DFT results

| formula | space group | case | experiment | method | remark | result |
|---|---|---|---|---|---|---|
| Au1 Sn4 | - | (001)-oriented film, about 10 Å thick, with Sb for the outermost Sn | - | PBE | - | computed band gap 0.00 eV |
| ordered Cd$_{0.75}$Zn$_{0.25}$Se$_{0.5}$Te$_{0.5}$ | Cm, No. 8 | (0 1 0) face, 11.1 Å film | - | PW91 | - | electron affinity 4.18 eV |
| Ba2 O9 Sr1 Ti3 | P4mm, No. 99 | neutral V$_{Ti}$ (site 1 of 3), 30-atom cell | - | PBE | doubtful: the moment doesn't fit the electron count, so bands are partly filled on this k-mesh | net spin moment of the cell 3.786 μB; largest spin moment on one atom 0.459 μB |
| As1 O4 P1 | Pnma, No. 62 | - | volume = 12.71 Å³/atom (diffraction) | r²SCAN+D3(BJ) | - | volume 12.4 Å³ per atom |